Relaxed structures from a DFT study of Ag on Sc's site in Sc2O3 (Ia-3)

They can include metastable forms and reference structures, such as a clean host or a free molecule. Learned potentials proposed many of the starting structures, and made any amorphous part.

A periodic cell (1 Ag, 96 O and 63 Sc atoms, charge -1, atomic moments summing to 0.9 μB), relaxed in r2SCAN:
160
Lattice="-9.8336 -9.8336 0 -9.8336 0 -9.8336 0 -9.8336 -9.8336" pbc="T T T"
O -11.268 -11.165 -18.659
O -13.819 -13.358 -18.376
O -16.035 -15.68 -18.267
Sc -12.646 -14.752 -17.21
Sc -11.941 -9.823 -17.228
Sc -14.748 -12.289 -16.854
Sc -9.834 -7.374 -16.872
O -8.541 -8.879 -16.15
O -16.039 -13.809 -16.137
O -13.464 -10.765 -16.144
O -15.677 -18.259 -16.023
O -13.815 -16.137 -16.033
O -10.773 -11.228 -16.019
O -18.271 -16.029 -15.69
O -13.354 -13.456 -15.687
O -11.22 -8.542 -15.686
Sc -12.289 -11.929 -14.752
Sc -9.828 -9.834 -14.766
Sc -7.379 -7.721 -14.754
Sc -12.294 -16.85 -14.738
Sc -14.748 -14.742 -14.742
Sc -17.214 -12.641 -14.745
O -13.382 -18.367 -13.83
O -16.152 -16.027 -13.812
O -11.222 -13.446 -13.815
O -8.436 -11.125 -13.82
O -13.355 -8.545 -13.816
O -10.774 -16.114 -13.468
O -15.691 -13.347 -13.453
O -13.812 -11.222 -13.459
O -8.897 -8.441 -13.464
O -10.769 -6.314 -13.464
O -18.379 -13.816 -13.357
O -8.543 -13.809 -13.356
O -11.117 -10.76 -13.355
O -6.218 -8.896 -13.361
O -13.465 -15.683 -13.347
Sc -14.767 -17.209 -12.647
Sc -9.832 -12.285 -12.649
Sc -16.858 -14.739 -12.281
Sc -11.94 -14.729 -12.288
Sc -12.639 -9.831 -12.293
Sc -7.729 -9.838 -12.298
Sc -2.826 -9.815 -12.305
Sc -11.941 -4.923 -12.292
Sc -9.84 -17.19 -11.96
Sc -14.754 -12.279 -11.929
Sc -4.913 -12.294 -11.945
Sc -9.833 -7.38 -11.944
O -11.258 -18.52 -11.44
O -8.536 -15.653 -11.214
O -13.463 -13.8 -11.223
O -16.02 -10.762 -11.21
O -6.211 -10.782 -11.236
O -11.119 -8.896 -11.224
O -8.546 -5.865 -11.232
O -10.771 -13.327 -11.121
O -18.648 -11.301 -11.128
O -8.896 -11.226 -11.123
O -4.058 -8.454 -11.126
O -13.803 -8.432 -11.126
O -5.862 -6.3 -11.123
O -10.776 -3.534 -11.121
O -11.229 -15.973 -10.758
O -16.133 -13.458 -10.76
O -6.308 -13.46 -10.77
O -13.344 -11.113 -10.773
O -3.522 -11.125 -10.775
O -8.439 -8.551 -10.776
O -11.232 -6.216 -10.779
Sc -2.467 -7.717 -9.891
Sc -7.381 -16.856 -9.833
Sc -9.83 -14.736 -9.835
Sc -12.293 -12.636 -9.829
Sc -17.2 -11.95 -9.776
Sc -7.376 -11.939 -9.836
Sc -14.743 -9.824 -9.829
Sc -9.834 -9.833 -9.833
Sc -4.924 -9.843 -9.837
Sc -12.291 -7.728 -9.831
Sc -7.374 -7.031 -9.837
Sc -9.837 -4.931 -9.831
Sc -4.917 -4.917 -9.833
Sc -12.286 -2.811 -9.834
O -8.435 -13.45 -8.887
O -11.228 -11.116 -8.89
O -6.323 -8.554 -8.893
O -16.145 -8.542 -8.892
O -13.359 -6.207 -8.897
O -3.533 -6.209 -8.907
O -8.438 -3.693 -8.909
O -8.891 -16.133 -8.545
O -13.805 -13.367 -8.544
O -15.61 -11.213 -8.541
O -5.865 -11.235 -8.54
O -3.647 -8.905 -8.457
O -10.771 -8.441 -8.543
O -1.019 -8.366 -8.539
O -8.896 -6.339 -8.546
O -11.131 -4.013 -8.453
O -11.121 -13.802 -8.435
O -8.548 -10.77 -8.442
O -13.456 -8.885 -8.431
O -6.204 -5.866 -8.444
O -8.409 -1.147 -8.227
Sc -9.834 -12.287 -7.723
Sc -14.754 -7.372 -7.722
Sc -4.913 -7.388 -7.738
Sc -9.827 -2.476 -7.707
Sc -7.726 -14.744 -7.375
Sc -16.841 -9.852 -7.362
Sc -11.937 -9.829 -7.369
Sc -7.028 -9.836 -7.373
Sc -7.726 -4.937 -7.379
Sc -2.809 -4.928 -7.386
Sc -9.835 -7.382 -7.017
Sc -4.9 -2.458 -7.019
O -13.448 -10.771 -6.306
O -8.55 -8.907 -6.312
O -11.123 -5.858 -6.311
O -1.289 -5.85 -6.31
O -6.202 -3.984 -6.319
O -8.898 -13.353 -6.203
O -10.77 -11.225 -6.202
O -5.854 -8.445 -6.208
O -3.976 -6.32 -6.214
O -8.893 -3.553 -6.199
O -6.312 -11.122 -5.851
O -8.444 -6.22 -5.852
O -3.515 -3.64 -5.855
O -11.231 -8.542 -5.846
O -6.285 -1.3 -5.837
Sc -12.288 -11.945 -4.913
Sc -9.839 -9.833 -4.901
Sc -4.917 -9.833 -4.917
Sc -7.378 -7.738 -4.915
Sc -2.453 -7.026 -4.921
Sc -9.834 -4.917 -4.917
Sc -4.919 -4.925 -4.925
Sc 0 -4.917 -4.917
Sc -7.373 -2.817 -4.929
Sc -4.917 0 -4.917
O -8.447 -11.125 -3.981
O -6.313 -6.211 -3.98
O -1.397 -3.638 -3.977
O -8.894 -8.439 -3.647
O -5.852 -3.53 -3.634
O -3.989 -1.408 -3.643
O -11.126 -10.788 -3.517
O -6.203 -8.902 -3.523
O -3.628 -5.858 -3.529
Sc -9.834 -12.293 -2.795
Sc -4.919 -7.377 -2.813
Sc -7.021 -4.915 -2.456
Sc -7.726 -9.844 -2.439
O -3.632 -3.987 -1.4
O -5.848 -6.309 -1.291
O -8.4 -8.502 -1.008
Sc -4.917 -4.917 0
Ag 0 0 0

A periodic cell (1 Ag, 96 O and 63 Sc atoms, charge +1, atomic moments summing to 0.9 μB), relaxed in r2SCAN:
160
Lattice="-9.8336 -9.8336 0 -9.8336 0 -9.8336 0 -9.8336 -9.8336" pbc="T T T"
O -11.294 -11.173 -18.659
O -13.814 -13.364 -18.379
O -16.037 -15.682 -18.268
Sc -12.649 -14.759 -17.203
Sc -11.958 -9.859 -17.172
Sc -14.756 -12.301 -16.855
Sc -9.8 -7.371 -16.845
O -16.043 -13.814 -16.138
O -13.467 -10.781 -16.134
O -8.543 -8.903 -16.14
O -15.693 -18.276 -16.041
O -13.81 -16.154 -16.037
O -10.774 -11.242 -16.022
O -18.274 -16.047 -15.687
O -13.36 -13.469 -15.686
O -11.223 -8.54 -15.715
Sc -12.286 -16.863 -14.75
Sc -14.751 -14.758 -14.749
Sc -17.208 -12.647 -14.742
Sc -12.298 -11.955 -14.735
Sc -9.838 -9.842 -14.74
Sc -7.373 -7.731 -14.734
O -13.345 -18.391 -13.804
O -16.142 -16.048 -13.806
O -11.229 -13.469 -13.805
O -8.444 -11.123 -13.808
O -13.35 -8.543 -13.817
O -10.767 -16.146 -13.458
O -15.691 -13.367 -13.459
O -13.818 -11.23 -13.458
O -8.897 -8.446 -13.461
O -10.772 -6.31 -13.466
O -13.457 -15.695 -13.358
O -8.543 -13.813 -13.36
O -6.198 -8.896 -13.352
O -18.389 -13.807 -13.344
O -11.125 -10.776 -13.35
Sc -14.737 -17.211 -12.64
Sc -9.832 -12.297 -12.637
Sc -16.859 -14.76 -12.292
Sc -11.943 -14.754 -12.289
Sc -2.811 -9.867 -12.302
Sc -12.647 -9.834 -12.29
Sc -7.723 -9.837 -12.287
Sc -11.94 -4.923 -12.296
Sc -9.804 -17.174 -11.947
Sc -14.752 -12.298 -11.944
Sc -4.922 -12.294 -11.94
Sc -9.835 -7.379 -11.941
O -11.074 -18.754 -11.182
O -8.542 -15.673 -11.225
O -13.465 -13.815 -11.228
O -16.06 -10.785 -11.238
O -6.195 -10.766 -11.219
O -11.125 -8.895 -11.226
O -8.542 -5.86 -11.226
O -10.776 -13.363 -11.117
O -18.765 -11.159 -11.104
O -8.892 -11.23 -11.12
O -13.82 -8.443 -11.124
O -3.929 -8.44 -11.121
O -5.845 -6.316 -11.122
O -10.763 -3.515 -11.124
O -11.222 -16.062 -10.774
O -16.155 -13.463 -10.768
O -6.308 -13.458 -10.773
O -13.372 -11.122 -10.767
O -3.514 -11.129 -10.776
O -8.439 -8.546 -10.772
O -11.226 -6.202 -10.774
Sc -7.357 -16.834 -9.821
Sc -9.838 -14.744 -9.827
Sc -12.297 -12.64 -9.832
Sc -17.199 -11.943 -9.845
Sc -7.373 -11.94 -9.83
Sc -14.763 -9.83 -9.841
Sc -9.833 -9.834 -9.834
Sc -4.904 -9.837 -9.826
Sc -12.294 -7.728 -9.837
Sc -2.468 -7.724 -9.822
Sc -7.37 -7.027 -9.835
Sc -9.829 -4.923 -9.839
Sc -4.917 -4.917 -9.833
Sc -12.31 -2.833 -9.845
O -8.441 -13.465 -8.893
O -11.228 -11.122 -8.895
O -16.153 -8.538 -8.891
O -6.295 -8.545 -8.9
O -13.359 -6.209 -8.894
O -3.512 -6.205 -8.899
O -8.445 -3.606 -8.893
O -0.902 -8.509 -8.563
O -8.903 -16.152 -8.543
O -13.822 -13.351 -8.545
O -15.739 -11.227 -8.546
O -5.847 -11.224 -8.543
O -10.775 -8.437 -8.547
O -8.891 -6.304 -8.549
O -8.593 -0.913 -8.485
O -11.125 -13.807 -8.441
O -8.542 -10.773 -8.44
O -13.472 -8.901 -8.447
O -3.607 -8.883 -8.429
O -6.202 -5.853 -8.438
O -11.125 -3.994 -8.442
Sc -9.832 -12.288 -7.725
Sc -14.745 -7.373 -7.727
Sc -4.915 -7.369 -7.724
Sc -9.863 -2.493 -7.72
Sc -7.727 -14.745 -7.371
Sc -16.855 -9.8 -7.364
Sc -11.944 -9.83 -7.38
Sc -7.02 -9.833 -7.377
Sc -7.724 -4.913 -7.378
Sc -2.808 -4.907 -7.374
Sc -9.835 -7.37 -7.029
Sc -4.929 -2.456 -7.027
O -13.469 -10.772 -6.315
O -8.542 -8.891 -6.317
O -11.124 -5.854 -6.307
O -1.278 -5.86 -6.322
O -6.21 -3.972 -6.309
O -8.895 -13.357 -6.201
O -10.77 -11.221 -6.205
O -5.849 -8.437 -6.209
O -3.976 -6.3 -6.208
O -8.9 -3.521 -6.208
O -6.317 -11.124 -5.85
O -11.223 -8.544 -5.859
O -8.438 -6.198 -5.862
O -3.525 -3.619 -5.861
O -6.322 -1.276 -5.863
Sc -12.294 -11.936 -4.932
Sc -9.829 -9.825 -4.927
Sc -4.917 -9.834 -4.917
Sc -7.369 -7.712 -4.933
Sc -2.459 -7.02 -4.925
Sc -9.834 -4.917 -4.917
Sc -4.916 -4.909 -4.918
Sc 0 -4.917 -4.917
Sc -7.38 -2.804 -4.917
Sc -4.917 0 -4.917
O -8.444 -11.127 -3.952
O -6.306 -6.198 -3.981
O -1.393 -3.62 -3.98
O -8.893 -8.425 -3.644
O -5.857 -3.513 -3.63
O -3.974 -1.391 -3.626
O -11.124 -10.764 -3.526
O -6.2 -8.886 -3.533
O -3.623 -5.853 -3.529
Sc -9.867 -12.296 -2.823
Sc -4.911 -7.367 -2.812
Sc -7.709 -9.808 -2.495
Sc -7.018 -4.908 -2.464
O -3.63 -3.985 -1.399
O -5.853 -6.304 -1.288
O -8.373 -8.494 -1.008
Sc -4.917 -4.917 0
Ag 0 0 0

A periodic cell (1 Ag, 96 O and 63 Sc atoms, charge -2), relaxed in r2SCAN:
160
Lattice="-9.8336 -9.8336 0 -9.8336 0 -9.8336 0 -9.8336 -9.8336" pbc="T T T"
Ag -19.625 -19.625 -19.622
O -11.411 -11.23 -18.538
O -13.829 -13.375 -18.369
O -16.024 -15.681 -18.262
Sc -12.647 -14.759 -17.208
Sc -11.953 -9.803 -17.217
Sc -14.733 -12.286 -16.853
Sc -9.854 -7.373 -16.854
O -16.029 -13.813 -16.139
O -13.462 -10.762 -16.121
O -8.542 -8.884 -16.141
O -15.679 -18.267 -16.021
O -13.811 -16.144 -16.027
O -10.756 -11.222 -15.984
O -18.266 -16.027 -15.677
O -13.347 -13.458 -15.682
O -11.21 -8.54 -15.615
Sc -17.21 -12.649 -14.753
Sc -9.828 -9.83 -14.751
Sc -7.377 -7.723 -14.753
Sc -12.283 -16.858 -14.73
Sc -14.744 -14.746 -14.741
Sc -12.282 -11.928 -14.743
Sc -14.751 -9.837 -14.749
Sc -9.835 -4.918 -14.746
O -13.373 -18.375 -13.825
O -16.142 -16.032 -13.808
O -11.223 -13.455 -13.806
O -8.43 -11.126 -13.803
O -13.365 -8.545 -13.804
O -10.76 -16.126 -13.46
O -15.684 -13.35 -13.453
O -13.809 -11.225 -13.45
O -8.886 -8.435 -13.452
O -10.775 -6.312 -13.453
O -18.373 -13.831 -13.369
O -8.542 -13.81 -13.363
O -6.212 -8.896 -13.356
O -13.455 -15.688 -13.344
O -11.116 -10.769 -13.331
Sc -14.757 -17.213 -12.644
Sc -9.83 -12.292 -12.642
Sc -16.856 -14.735 -12.281
Sc -11.926 -14.748 -12.279
Sc -12.644 -9.834 -12.286
Sc -7.725 -9.836 -12.291
Sc -2.805 -9.817 -12.291
Sc -11.949 -4.914 -12.288
Sc -9.801 -17.221 -11.95
Sc -14.746 -12.284 -11.923
Sc -4.911 -12.294 -11.946
Sc -9.837 -7.378 -11.941
O -11.228 -18.542 -11.408
O -8.538 -15.622 -11.208
O -13.454 -13.812 -11.22
O -18.541 -11.412 -11.225
O -15.987 -10.759 -11.217
O -6.214 -10.785 -11.234
O -11.122 -8.898 -11.221
O -8.546 -5.866 -11.236
O -10.766 -13.336 -11.114
O -8.896 -11.228 -11.118
O -4.048 -8.46 -11.129
O -13.807 -8.432 -11.12
O -5.861 -6.306 -11.124
O -10.787 -3.527 -11.123
O -11.22 -15.988 -10.754
O -16.125 -13.464 -10.757
O -6.31 -13.459 -10.772
O -13.334 -11.119 -10.763
O -3.525 -11.128 -10.784
O -8.445 -8.551 -10.77
O -11.237 -6.217 -10.78
Sc -7.371 -16.859 -9.851
Sc -2.452 -7.719 -9.867
Sc -9.828 -14.756 -9.826
Sc -12.29 -12.647 -9.827
Sc -17.22 -11.954 -9.799
Sc -7.375 -11.947 -9.833
Sc -14.755 -9.83 -9.825
Sc -9.835 -9.837 -9.832
Sc -4.917 -9.844 -9.839
Sc -12.295 -7.728 -9.83
Sc -7.381 -7.027 -9.836
Sc -14.75 -4.918 -9.832
Sc -9.842 -4.918 -9.838
Sc -4.919 -4.92 -9.832
Sc -12.294 -2.807 -9.811
O -8.433 -13.458 -8.882
O -11.226 -11.124 -8.893
O -6.336 -8.555 -8.9
O -16.145 -8.543 -8.878
O -13.358 -6.214 -8.891
O -3.548 -6.209 -8.908
O -8.451 -3.686 -8.911
O -8.882 -16.147 -8.539
O -13.809 -13.368 -8.539
O -15.62 -11.213 -8.535
O -5.864 -11.242 -8.543
O -10.774 -8.447 -8.545
O -8.904 -6.338 -8.55
O -11.132 -4.048 -8.454
O -11.124 -13.809 -8.428
O -8.549 -10.777 -8.441
O -13.456 -8.889 -8.429
O -3.686 -8.918 -8.447
O -1.141 -8.246 -8.428
O -6.217 -5.862 -8.444
O -8.431 -1.142 -8.242
Sc -9.834 -12.298 -7.722
Sc -14.757 -7.379 -7.718
Sc -4.924 -7.391 -7.741
Sc -9.869 -2.454 -7.715
Sc -7.721 -14.759 -7.373
Sc -16.858 -9.856 -7.368
Sc -11.945 -9.839 -7.372
Sc -7.025 -9.841 -7.377
Sc -7.744 -4.925 -7.385
Sc -2.814 -4.94 -7.383
Sc -9.838 -7.383 -7.022
Sc -4.912 -2.461 -7.019
O -13.457 -10.778 -6.307
O -8.553 -8.906 -6.333
O -11.127 -5.863 -6.301
O -1.297 -5.84 -6.289
O -6.214 -3.986 -6.319
O -8.895 -13.361 -6.208
O -10.783 -11.239 -6.211
O -5.86 -8.448 -6.213
O -3.984 -6.325 -6.211
O -8.911 -3.548 -6.204
O -6.304 -11.13 -5.858
O -11.239 -8.548 -5.86
O -8.446 -6.219 -5.858
O -3.527 -3.643 -5.856
O -6.293 -1.299 -5.836
Sc -12.292 -11.951 -4.909
Sc -9.841 -9.845 -4.913
Sc -7.387 -7.746 -4.92
Sc -2.458 -7.024 -4.907
Sc -9.835 -4.92 -4.915
Sc -4.925 -4.928 -4.923
Sc -7.386 -2.815 -4.934
Sc -4.916 -0.003 -4.914
O -8.457 -11.134 -4.044
O -6.322 -6.216 -3.982
O -1.404 -3.646 -3.983
O -8.914 -8.453 -3.681
O -5.858 -3.529 -3.637
O -3.987 -1.406 -3.641
O -11.126 -10.789 -3.523
O -6.207 -8.912 -3.544
O -3.64 -5.861 -3.524
Sc -9.814 -12.296 -2.802
Sc -4.937 -7.388 -2.81
Sc -7.021 -4.914 -2.456
Sc -7.717 -9.871 -2.449
O -3.644 -3.99 -1.4
O -5.838 -6.295 -1.294
O -8.243 -8.432 -1.138

The host's own cell (Sc2O3), relaxed in HSE06 with the lattice held:
{"group": "Ia-3", "cell": {"a": 9.834}, "sites": [["O", "48e", 0.1089, 0.1544, 0.6186], ["Sc", "8b", 0.25, 0.25, 0.25], ["Sc", "24d", 0, 0.25, 0.464]]}

A periodic cell (1 Ag, 48 O and 31 Sc atoms, charge +1, net moment 1 μB), relaxed in HSE06 with forces of up to 0.15 eV/Å left:
80
Lattice="0 0 -9.8336 0 9.8336 0 9.8336 0 0" pbc="T T T"
Ag 0.006 0.006 -9.828
Sc 4.922 0.005 -9.828
Sc 7.368 2.111 -9.825
Sc 2.489 2.844 -9.812
Sc 0.005 4.923 -9.827
Sc 4.923 4.924 -9.827
Sc 2.478 7.734 -9.83
O 3.544 1.306 -8.889
O 6.321 3.626 -8.893
O 1.386 6.237 -8.879
O 8.379 8.497 -8.821
O 8.945 1.318 -8.569
O 0.943 3.534 -8.536
O 5.852 6.312 -8.536
O 3.942 8.457 -8.534
O 1.236 8.94 -8.49
O 6.228 0.951 -8.44
O 3.639 3.992 -8.431
O 8.543 5.852 -8.442
Sc 4.934 2.473 -7.718
Sc 9.808 7.348 -7.712
Sc 2.828 0.044 -7.356
Sc 2.115 4.934 -7.367
Sc 7.025 4.92 -7.367
Sc 7.714 9.819 -7.337
Sc 0.039 2.477 -7.006
Sc 4.905 7.375 -7.015
O 1.303 0.943 -6.302
O 8.555 3.978 -6.305
O 3.624 5.868 -6.293
O 6.202 8.892 -6.297
O 3.985 1.395 -6.208
O 5.867 3.535 -6.201
O 0.941 6.315 -6.2
O 8.895 8.443 -6.187
O 8.461 1.3 -5.882
O 1.397 3.631 -5.855
O 6.307 6.215 -5.855
O 3.518 8.56 -5.853
Sc 0.006 0.006 -4.91
Sc 4.923 0.007 -4.911
Sc 2.474 2.121 -4.91
Sc 7.385 2.811 -4.921
Sc 0.006 4.923 -4.91
Sc 4.923 4.923 -4.912
Sc 2.46 7.033 -4.902
Sc 7.371 7.726 -4.911
O 6.328 1.286 -3.968
O 3.54 3.632 -3.966
O 8.447 6.215 -3.967
O 1.386 8.545 -3.939
O 0.95 1.404 -3.634
O 8.903 3.531 -3.622
O 3.978 6.311 -3.619
O 5.859 8.451 -3.614
O 3.642 0.954 -3.526
O 6.221 3.979 -3.529
O 1.291 5.869 -3.516
O 8.542 8.903 -3.519
Sc 4.941 2.469 -2.807
Sc 9.805 7.37 -2.817
Sc 2.13 0.028 -2.485
Sc 2.818 4.924 -2.456
Sc 7.732 4.912 -2.454
Sc 7.017 9.802 -2.465
Sc 0.036 2.498 -2.11
Sc 4.912 7.374 -2.102
O 1.301 3.994 -1.379
O 6.206 5.854 -1.391
O 3.616 8.895 -1.384
O 8.61 0.906 -1.332
O 5.903 1.389 -1.286
O 3.994 3.534 -1.286
O 8.903 6.313 -1.285
O 0.901 8.527 -1.253
O 1.466 1.349 -1.001
O 8.459 3.608 -0.943
O 3.523 6.218 -0.93
O 6.303 8.54 -0.933
Sc 7.356 7.001 -0.01

A periodic cell (1 Ag, 48 O and 31 Sc atoms, net moment 2 μB), relaxed in HSE06:
80
Lattice="0 0 -9.8336 0 9.8336 0 9.8336 0 0" pbc="T T T"
Sc 2.452 2.818 -9.826
Sc 4.908 4.919 -9.833
Sc 9.823 4.918 -9.832
Sc 2.459 7.723 -9.823
O 3.515 1.296 -8.891
O 6.292 3.626 -8.897
O 1.379 6.199 -8.889
O 8.394 8.523 -8.842
O 8.832 1.429 -8.521
O 0.932 3.525 -8.541
O 5.846 6.306 -8.541
O 3.975 8.45 -8.538
O 6.189 0.945 -8.446
O 3.617 3.978 -8.444
O 8.529 5.85 -8.446
O 1.302 8.845 -8.403
Sc 4.91 2.46 -7.724
Sc 9.816 7.367 -7.722
Sc 2.807 0.011 -7.37
Sc 7.711 0.007 -7.365
Sc 2.096 4.917 -7.376
Sc 7.011 4.915 -7.377
Sc 9.832 2.467 -7.018
Sc 4.907 7.378 -7.019
O 1.282 0.945 -6.309
O 8.533 3.98 -6.302
O 3.614 5.859 -6.305
O 6.197 8.898 -6.302
O 3.968 1.392 -6.206
O 5.848 3.53 -6.206
O 0.928 6.304 -6.207
O 8.882 8.447 -6.196
O 8.441 1.295 -5.851
O 1.38 3.628 -5.854
O 6.297 6.209 -5.858
O 3.519 8.546 -5.855
Sc 4.907 0.003 -4.916
Sc 9.825 0.001 -4.915
Sc 2.449 2.108 -4.915
Sc 7.366 2.812 -4.916
Sc 4.908 4.919 -4.917
Sc 9.824 4.918 -4.916
Sc 2.448 7.024 -4.917
Sc 7.365 7.729 -4.916
O 6.296 1.291 -3.977
O 3.519 3.628 -3.974
O 8.434 6.208 -3.978
O 1.375 8.541 -3.981
O 0.932 1.391 -3.636
O 8.885 3.533 -3.626
O 3.966 6.306 -3.625
O 5.845 8.446 -3.626
O 3.617 0.94 -3.53
O 6.2 3.978 -3.528
O 1.281 5.859 -3.53
O 8.531 8.894 -3.523
Sc 4.908 2.458 -2.813
Sc 9.814 7.371 -2.816
Sc 2.801 4.921 -2.456
Sc 7.718 4.92 -2.456
Sc 2.103 9.831 -2.469
Sc 7.007 9.826 -2.462
Sc 9.832 2.471 -2.111
Sc 4.906 7.377 -2.107
O 8.512 0.992 -1.429
O 1.285 3.987 -1.385
O 6.196 5.858 -1.389
O 3.624 8.891 -1.388
O 5.839 1.386 -1.293
O 3.968 3.532 -1.291
O 8.883 6.312 -1.292
O 0.983 8.407 -1.312
O 1.419 1.314 -0.99
O 8.435 3.638 -0.943
O 3.521 6.21 -0.936
O 6.299 8.54 -0.941
Sc 4.907 0.001 0
Ag 9.823 0.001 0.001
Sc 7.356 2.114 -0.009
Sc 7.362 7.017 -0.007

A periodic cell (1 Ag, 48 O and 31 Sc atoms, charge -1, net moment 1 μB), relaxed in HSE06:
80
Lattice="0 0 -9.8336 0 9.8336 0 9.8336 0 0" pbc="T T T"
Ag 0.009 0.007 -9.825
Sc 4.925 0.008 -9.825
Sc 2.457 2.814 -9.832
Sc 0.007 4.925 -9.824
Sc 4.927 4.928 -9.824
Sc 7.392 7.037 -9.82
Sc 2.475 7.724 -9.773
O 3.52 1.294 -8.878
O 6.301 3.631 -8.896
O 1.403 6.161 -8.892
O 8.415 8.514 -8.811
O 8.822 1.467 -8.526
O 0.954 3.517 -8.534
O 5.87 6.304 -8.528
O 4.056 8.457 -8.528
O 6.204 0.95 -8.447
O 3.637 3.978 -8.437
O 8.547 5.843 -8.44
O 1.442 8.692 -8.224
Sc 4.926 2.457 -7.724
Sc 0.023 7.375 -7.695
Sc 7.739 0.018 -7.381
Sc 2.115 4.911 -7.372
Sc 7.032 4.914 -7.379
Sc 2.831 9.814 -7.351
Sc 0.001 2.462 -7.023
Sc 4.941 7.385 -7.006
O 1.298 0.956 -6.306
O 8.548 3.986 -6.293
O 3.637 5.859 -6.299
O 6.226 8.908 -6.294
O 3.992 1.404 -6.19
O 5.866 3.538 -6.201
O 0.95 6.288 -6.19
O 8.902 8.453 -6.177
O 8.456 1.301 -5.837
O 1.394 3.629 -5.849
O 6.323 6.214 -5.846
O 3.564 8.54 -5.826
Sc 0.009 0.008 -4.906
Sc 4.925 0.01 -4.909
Sc 2.46 2.109 -4.912
Sc 7.385 2.821 -4.903
Sc 0.009 4.926 -4.908
Sc 4.926 4.928 -4.908
Sc 2.466 7.028 -4.916
Sc 7.391 7.744 -4.902
O 6.287 1.312 -3.989
O 3.53 3.638 -3.971
O 8.457 6.223 -3.968
O 1.397 8.548 -3.979
O 0.947 1.399 -3.64
O 8.899 3.563 -3.628
O 3.985 6.316 -3.613
O 5.856 8.45 -3.626
O 3.625 0.943 -3.522
O 6.215 3.991 -3.518
O 1.303 5.868 -3.522
O 8.551 8.898 -3.51
Sc 4.909 2.466 -2.809
Sc 0.012 7.391 -2.794
Sc 7.019 0.038 -2.464
Sc 2.111 0 -2.436
Sc 2.817 4.935 -2.44
Sc 7.737 4.941 -2.445
Sc 9.827 2.478 -2.122
Sc 4.928 7.395 -2.09
O 8.409 1.159 -1.593
O 1.303 4.009 -1.376
O 6.215 5.872 -1.38
O 3.646 8.9 -1.371
O 5.793 1.394 -1.286
O 3.982 3.55 -1.286
O 8.899 6.334 -1.282
O 1.03 8.383 -1.292
O 1.434 1.337 -1.006
O 8.447 3.69 -0.925
O 3.548 6.218 -0.922
O 6.331 8.559 -0.937
Sc 7.378 2.128 -0.043

A periodic cell (1 Ag, 48 O and 31 Sc atoms, charge -2), relaxed in HSE06 with forces of up to 0.16 eV/Å left:
80
Lattice="0 0 -9.8336 0 9.8336 0 9.8336 0 0" pbc="T T T"
Sc 4.925 4.928 -9.831
Sc 9.831 4.915 -9.831
Sc 7.39 7.045 -9.802
Sc 2.445 7.71 -9.81
Ag 0.239 0.236 -9.595
O 3.502 1.292 -8.882
O 6.279 3.626 -8.902
O 1.387 6.152 -8.903
O 8.28 8.45 -8.709
O 0.951 3.502 -8.542
O 5.856 6.286 -8.527
O 4.047 8.453 -8.537
O 6.151 0.93 -8.447
O 8.665 1.608 -8.406
O 3.633 3.983 -8.443
O 8.537 5.799 -8.442
O 1.428 8.664 -8.224
Sc 4.91 2.447 -7.734
Sc 9.798 7.382 -7.714
Sc 7.71 0.025 -7.389
Sc 2.097 4.91 -7.387
Sc 7.021 4.894 -7.383
Sc 2.824 9.807 -7.366
Sc 9.805 2.469 -7.01
Sc 4.943 7.386 -7.018
O 1.291 0.952 -6.331
O 8.531 3.995 -6.267
O 3.629 5.854 -6.311
O 6.214 8.903 -6.282
O 3.982 1.391 -6.2
O 5.854 3.523 -6.203
O 0.931 6.28 -6.207
O 8.899 8.444 -6.161
O 1.391 3.633 -5.85
O 6.314 6.206 -5.85
O 8.454 1.296 -5.787
O 3.566 8.532 -5.84
Sc 4.928 0.002 -4.91
Sc 2.446 2.099 -4.922
Sc 7.386 2.814 -4.891
Sc 0.002 4.924 -4.906
Sc 4.919 4.92 -4.916
Sc 2.451 7.021 -4.94
Sc 7.392 7.738 -4.902
Sc 0.003 9.832 -4.918
O 6.286 1.306 -3.978
O 3.524 3.63 -3.979
O 8.445 6.208 -3.972
O 1.392 8.537 -4.034
O 0.93 1.388 -3.682
O 3.626 0.932 -3.553
O 8.903 3.552 -3.62
O 3.983 6.313 -3.627
O 5.862 8.446 -3.626
O 6.206 3.984 -3.52
O 1.307 5.857 -3.549
O 8.551 8.886 -3.508
Sc 4.896 2.451 -2.813
Sc 0.031 7.389 -2.789
Sc 2.119 9.801 -2.452
Sc 7.045 0.032 -2.444
Sc 2.813 4.942 -2.447
Sc 7.738 4.933 -2.442
Sc 0.024 2.446 -2.123
Sc 4.933 7.392 -2.096
O 8.45 1.126 -1.552
O 1.296 4.048 -1.38
O 6.207 5.862 -1.389
O 1.126 8.281 -1.385
O 3.672 8.899 -1.391
O 5.799 1.391 -1.295
O 3.994 3.566 -1.302
O 8.886 6.326 -1.282
O 1.608 1.428 -1.169
O 8.442 3.673 -0.935
O 3.552 6.214 -0.931
O 6.325 8.551 -0.947
Sc 4.914 0.002 -0.002
Sc 7.383 2.121 -0.033
Sc 2.466 2.825 -0.028
